FeB-type titanium monosilicide, (001) biaxial strain, ε = -0.75% / optB88-vdW / density of states within about 0.2 eV of the Fermi energy: 0.318 states/eV per atom
GeO6Si2 (C222), (010) biaxial strain, ε = +1.6% / rigid-ion Morse (force field) / E_strained − E_unstrained: 4.279 meV per atom / mean in-plane stress σ∥ (positive = tensile): 2.875 GPa
MgMn2Se3 (Cmcm) / PET-OMat-S (machine-learned potential) (remark: without LO-TO splitting) / highest phonon wavenumber at q = 0 (without LO–TO splitting): 320 cm⁻¹
BN2Sc (P-6m2) / vdW-DF-cx / ΔHf: 0.0 eV per atom
HgSe6Zn5 (Pm) / PBEsol+D3(BJ) (remark: doubtful: it includes the strain energy of another functional's geometry) / ΔHf: -0.5 eV per atom
AgAl (P-6m2), (0001) biaxial strain, ε = +1.6% / PW91 / volume per atom: 17 Å³ per atom [measured: unstrained AgAl (R-3m): volume = 17.18 Å³/atom (diffraction)]
C2NbSi (P63mc) / DFT (PBEsol) / DOS(EF): 0.412 states/eV per atom
marcasite ferrous disulfide, (001) biaxial strain, ε = +2% / DFT (PBE) / longest S bond length in the first coordination shell: 2.305 Å / out-of-plane strain ε⊥ for the (001) orientation: -0.955 %
InNaO (P4/mmm), (001) biaxial strain, ε = +2.4% / DFT (PBEsol) / cell length a: 3.428 Å / unit-cell parameter c: 4.411 Å / crystal density: 4.928 g/cm³ / avg. NN distance rNN: 2.278 Å / shortest O–X distance (X in the first shell): 2.206 Å / longest O bond length in the first coordination shell: 2.424 Å
CsI6RbSr2 (P4/mmm), under 2 GPa / DFT (PBEsol) / average electron effective mass: 0.34 m_0
Ba2LaNbO6 (C2/m), (100) biaxial strain, ε = -1% / DFT (PBEsol) / E_strained − E_unstrained: 2.957 meV per atom / mean in-plane stress σ∥ (positive = tensile): -2.805 GPa
CaLa2Zr (P-3m1) / optB88-vdW / ΔHf: 0.2 eV per atom